Calculations on a sheet of B2CTe with DFT (PBEsol) (remark: doubtful) yield a work function Φ of 3.07 eV.

With DFT (PBEsol), we obtain for the (111) face of potassium hexachloromolybdate(IV) (Fm-3m, no. 225) (slab thickness = 11.2 Å) an electronic DOS in a window of about ±0.2 eV centered on the Fermi energy of 0.609 states/eV per atom, a spin polarization near the Fermi level of 100 % and a maximum atom-resolved spin moment of 1.268 Bohr magnetons.

Calculations on the neutral point defect V_{Nb} in 1T-niobium disulphide (P-3m1, no. 164) (+1% biaxial (0001) strain, 27-atom supercell, Nb-rich conditions) with DFT (PBE) (remark: doubtful: it includes the strain energy of another functional's geometry) yield an energy of formation of 4.06 eV.

Calculations on Mo₂Nb₂SSe₅ (Pm, no. 6) with DFT (r2SCAN) yield a mean Se–neighbor distance (3 nearest neighbors) of 2.555 Å and a mean S–neighbor distance (3 nearest neighbors) of 2.605 Å.

With DFT (PBEsol), we obtain for a (110) film of CoMnNiPt (~8 Å thick, indexed on the ordered crystal's axes, outermost Mn replaced by W) an average nearest-neighbor distance of 2.446 Å, a vertical height h between the lowest and highest atoms of 6.487 Å and a distance from a substituent to the closest unsubstituted atom of the slab of 2.376 Å.

Calculations on the neutral point defect Cu_{Sc} in CuScSi (P31m, no. 157) (27-atom supercell, referenced to the pure elements) with DFT (PBEsol) yield an energy of formation of 2.64 eV.

With PET-OMat-S (machine-learned potential), we obtain for the (100) surface of TiNiSi2 (Pmn21) (5.7 Å film) an E_surf of 1.40 J/m2.

With r2SCAN+rVV10, we obtain for tetragonal NiZn an electronic DOS in a window of about ±0.4 eV centered on the Fermi energy of 0.340 states/eV per atom.

With DFT (r2SCAN), we obtain for Sb substituting for Mg in MgCd2Se3 (P21) (1 in 4) a cell length a of 4.345 Å, a length of lattice vector b of 7.053 Å, a c of 11.44 Å, an avg. dopant–NN distance (4 neighbors) of 2.891 Å and a relative variation of the volume per atom of 2.584 %.

Calculations on Pb₃Se₄Sn (Pm-3m, no. 221) with DFT (PBEsol) yield a ρ_calc of 7.865 g/cm3, an average nearest-neighbor distance of 3.032 Å, a cell length a of 6.064 Å, a mean Pb–neighbor distance (6 nearest neighbors) of 3.032 Å and a mean Sn–neighbor distance (6 nearest neighbors) of 3.032 Å.

Calculations on face-centered cubic cobalt metal with RPBE yield an atomic volume of 11.2 Å3/atom. When it is measured, the volume is 11.17 Å³/atom (diffraction).

With DFT (PBE), we obtain for Fe substituting for Al in Ti4CdAlC2 (P-6m2) (1 in 4) an electronic DOS in a window of about ±0.4 eV centered on the Fermi energy of 0.674 states/eV per atom, a spin polarization near the Fermi level of -4.40 %, a M_tot per cell of 2.184 Bohr magnetons and a maximum atom-resolved spin moment of 2.632 Bohr magnetons.